Task: estimate the DFT (r2SCAN) result for TiWSi2 in Pmc2_1, no. 26 (+1.5% strain along [010], no Poisson relaxation).
Answer: ⟨d_NN⟩ 2.501 angstrom, shortest W–neighbor distance in the first coordination shell 2.547 angstrom and maximum distance from W to its first-shell neighbors 2.617 angstrom

Task: estimate the MACE-MPA-0 (machine-learned potential) result for Zn3CS in Pmmm, no. 47 (remark: doubtful: it relaxed to a cell whose proportions differ from the given one's by over 8%).
Answer: lowest zone-center optical phonon frequency (negative if imaginary) -41.82 cm-1

Q: What does DFT (PBEsol) give for LuCrO3 in Pnma (+3% biaxial strain in the (001) plane, other dimensions held) (remark: not the ground state; doubtful)?
A: The strain-induced change in total energy is 27.50 meV atom⁻¹.

Q: What does PET-OMAD-S+D3(BJ) (machine-learned potential) give for BiSb7Te12 in R3m (-1% biaxial strain in the (0001) plane)?
A: The volume is 29.6 Å³/atom.

Task: estimate the PET-MAD-S 1.6 (machine-learned potential) result for Ga3PAs2 in P3m1, no. 156 (+1% (0001) biaxial strain).
Answer: strain-induced change in total energy 2.065 meV atom⁻¹ and average in-plane normal stress (+ tensile, − compressive) 1.506 GPa

Q: What does PET-OMAD-S (machine-learned potential) give for double perovskite NbYBa2O6?
A: The lowest zone-center optical phonon frequency (negative if imaginary) is -90.63 cm-1.

Q: What does DFT (PBEsol) give for ZrSnO3 in R3m, no. 160 (+1% (0001) biaxial strain)?
A: The lowest zone-center optical phonon frequency (negative if imaginary) is 134.0 cm-1, the orientationally averaged electronic relative permittivity ε_r,∞ is 6.003, the long-wavelength refractive index n_∞ averaged over polarisation directions is 2.450 and the birefringence n_∥ − n_⊥ relative to the optic axis is -0.105.

Task: estimate the PBE+U result for Ti2PbSrO6 in Fm-3m, no. 225.
Answer: computed band gap 2.33 eV
As measured, Pb0.5Sr0.5TiO3 (alloy) has an optical gap of 3.55 eV (film).

Task: estimate the DFT (r2SCAN) result for TiSnBa2O6 in P4/mmm, no. 123 (-0.8% (001) biaxial strain).
Answer: computed lowest direct bandgap 3.286 eV

Q: What does DFT (PBEsol) give for NbTaC2 in Pmm2, no. 25 (in the TaNbN2 lattice)?
A: The density of states N(E) averaged over approximately E_F ± 0.2 eV is 0.709 states/eV per atom and the mean carrier speed at the Fermi energy is 4.001 10⁵ m/s.

Task: estimate the HSE06@PBE result for Ge5SiN8 in R-3m, no. 166 (-1.5% (0001) biaxial strain).
Answer: computed band gap 3.29 eV

Task: estimate the PBE+D3(BJ) result for ReWSe4 in P-6m2, no. 187 (external pressure of 3 GPa).
Answer: volume 18.6 Å³/atom

Q: What does PET-OMAD-S (machine-learned potential) give for Ti2La2O7 pyrochlore?
A: The volume is 12.8 Å³/atom.
Experiment gives Ti2La2O7 (P21) a volume of 12.65 Å³/atom (diffraction).

Task: estimate the PET-OMat-S (machine-learned potential) result for L10 VIr in P4/mmm (+0.75% biaxial strain in the (001) plane).
Answer: lowest zone-center optical phonon frequency (negative if imaginary) 157.6 cm-1

Q: What does DFT (LDA) give for Sr2ZnMoO6 in Fm-3m (+2% uniaxial strain along [001])?
A: The volume is 11.9 Å³/atom.
When unstrained Sr2ZnMoO6 (I4/m) is measured, the volume is 12.46 Å³/atom (diffraction).

Q: What does DFT (r2SCAN) give for SnAs2Te4 in I-4m2, no. 119 (in the SnSb2Te4 lattice)?
A: The density of states N(E) averaged over approximately E_F ± 0.2 eV is 0.673 states/eV per atom.

Q: What does AM05 give for SnGe2SiO8 in Immm?
A: The CBM effective mass is 0.24 mₑ.

Task: estimate the TPSS result for ZnCd2MgSe4 in Cm, no. 8.
Answer: CBM effective mass 0.12 mₑ

Task: estimate the DFT (PBE) result for Li in Fm-3m, no. 225.
Answer: D_calc 0.573 g cm⁻³, ⟨d_NN⟩ 3.053 angstrom, a-axis length 4.318 angstrom and average Li-site bond length (12 nearest neighbors) 3.053 angstrom
Experiment gives Li (Fm-3m) a density of 0.5445 g/cm³ (ccp, 78 K) and a = 4.4 Å (fcc).

Q: What does DFT (PBE) give for ZnCo6GeC2 in P4/mmm, no. 123?
A: The computed band gap is 0.00 eV.

Q: What does DFT (PBEsol) give for GaInTe2 in I222, no. 23 (+2% (010) biaxial strain)?
A: The maximum distance from Te to its first-shell neighbors is 2.832 angstrom and the strain component in the direction normal to (010) is -1.793 %.

Task: estimate the DFT (PBEsol) result for Ni3PdSi4 in Pm, no. 6 (in the PdNi3Ge4 lattice).
Answer: density of states N(E) averaged over approximately E_F ± 0.2 eV 0.302 states/eV per atom

Task: estimate the DFT (LDA) result for BiGd in Fm-3m, no. 225 (remark: doubtful).
Answer: density of states N(E) averaged over approximately E_F ± 0.2 eV 0.157 states/eV per atom and electron spin polarization in an energy window around E_F 14.39 %

Task: estimate the MACE-MPA-0 (machine-learned potential) result for Ti2NbCN2 in P-3m1.
Answer: compression modulus 293 GPa